First-principles data

When a two-dimensional crystal of Bi2 S3 is calculated with PBE0@PBE, the E_vac − E_CBM is 4.90 eV.

When fcc Ir (Fm-3m) is calculated with DFT-PBE, the bulk modulus K is 347 GPa. Measurements on Ir (Fm-3m) find a bulk modulus of 357 GPa.

When Co3 Fe2 Ni1 (Cm) (+2.25% biaxial strain in the (100) plane) is calculated with DFT-PBE (remark: doubtful), the strain energy Es is 10.17 meV/atom.

When Bi1 Cl2 Cu3 P2 (Fmm2) is calculated with PBE+D3, the ΔHf is -0.15 eV/atom.

When Mo2 S3 Se1 (Pmn21) (+3% biaxial strain in the (010) plane) is calculated with PBE+D3(BJ), the maximum first-shell bond length around molybdenum is 2.540 Å and the out-of-plane strain normal to (010) is -1.033 %.

When O4 Ti1 V1 (P21/c) (+1.5% biaxial strain in the (001) plane) is calculated with MACE-MPA-0 (machine-learned potential), the volume is 10.7 Å^3/atom.

We ran rVV10 on NiI2 (C2/m) (-2.4% uniaxial strain along [100], other dimensions held) (remark: doubtful: the gap is so narrow that the bands may be crossed or inverted) and found that its calculated band gap is 0.14 eV. In experiments on unstrained NiI2 (C2/m), the band gap is 1.6 eV (single crystal, 2 K, optical absorption edge).

We ran PBE0@PBE on Ag1 Cl6 Cs2 La1 (Fm-3m) and found that its calculated smallest direct gap is 6.696 eV.

We ran HSE06@PBE on a two-dimensional crystal of As4 Br3 P3 (remark: doubtful) and found that its E_vac − E_CBM is 4.26 eV.

When O4 Sc1 Ta1 (I41/a) is calculated with DFT (r2SCAN), the ΔHf is -3.45 eV/atom.

We ran GW (G0W0 from PBE) on In1 S1 (C2/m) and found that its calculated smallest direct gap is 2.018 eV. Experimentally, In1 S1 (orthorhombic, Pnnm) has a smallest direct gap of 2.58 eV (single crystal, 10 K, optical absorption).

We ran DFT-PBE on Ag5CoSn2 (Pmm2) (at 2.5 GPa) and found that its unit cell dimension a is 4.674 Å, its lattice parameter b is 5.765 Å, its cell length c is 5.297 Å, its density ρ is 9.721 g cm⁻³, its mean nearest-neighbor separation is 2.805 Å and its mean bond length between the Ag site and its 12 nearest neighbours is 2.943 Å.